Computed values

With r2SCAN, we obtain for CrN (I4/mmm) a volume of 9.0 Å³ per atom. When CrN (Fm-3m) is measured, the volume is 8.92 Å³/atom (diffraction).
Calculations on Sn5SiGe6 (P3m1, no. 156) (-3% biaxial strain parallel to (0001)) with MS-B86bl yield a density of states within about 0.4 eV of the Fermi level of 0.091 states/eV per atom.
With PBEsol, we obtain for Ba2Au6MgTl5 (Pm, no. 6) a formation energy of -0.37 eV per atom.
With r2SCAN, we obtain for Mg2P2O7 (P21/c) a mean distance from the Mg site to its 6 nearest neighbours of 2.105 Å.
With MACE-MPA-0 (machine-learned potential), we obtain for TaNb2Co8Al (R3m, no. 160) a shear modulus (Hill average) of 70.46 GPa, a Young's modulus (Hill average) of 191.0 GPa, an elastic constant C11 of 324.7 GPa, an elastic constant C12 of 177.0 GPa, an elastic constant C13 of 166.9 GPa and an elastic constant C33 of 316.0 GPa.
With PBEsol, we obtain for K2TaSBr5 (I4mm, no. 107) a volume of 30.1 Å³ per atom.
Calculations on Ti2CrCoPt2Al2 (Pmmm) (+0.75% uniaxial strain along [100]) with PBEsol yield a longest distance from Al to its first shell of neighbours of 3.090 Å and a mean transverse strain of -0.259 %.
Calculations on KMnCl3 (Pm-3m, no. 221) (under 4 GPa) with LDA yield a hole mass (harmonic mean over directions) of 0.891 m_e and a largest spin moment on one atom of 4.079 μB. As measured, KMnCl3 (orthorhombic, Pnma) at ambient pressure has an ordered moment of 3.78 μB (for Mn, 1.4 K).
Calculations on VSnS3Se (Ima2, no. 46) with PBEsol yield a density of states within about 0.4 eV of the Fermi level of 0.513 states/eV per atom, a spin polarisation near the Fermi level of 29.58 %, a shear modulus (Hill average) of 21.84 GPa, a Young's modulus (Hill average) of 54.78 GPa, a largest spin moment on one atom of 0.769 μB and a Poisson's ratio (Hill average) of 0.254.
Calculations on Rb2TeCl4Br2 (I4/mmm, no. 139) (uniaxial strain ∥ [110]: -0.8%) with r2SCAN yield a volume of 32.0 Å³ per atom.
Calculations on ordered Mg0.2Cd0.8S0.6Se0.4 (R3m, no. 160) with SCAN+rVV10 yield a formation energy of -0.91 eV per atom.
Calculations on MnSb4Se7 (C2/m, no. 12) (↑↑↓ spin order) with HSE06 (remark: doubtful) yield an energy relative to the parallel start of -1.901 meV per Mn atom.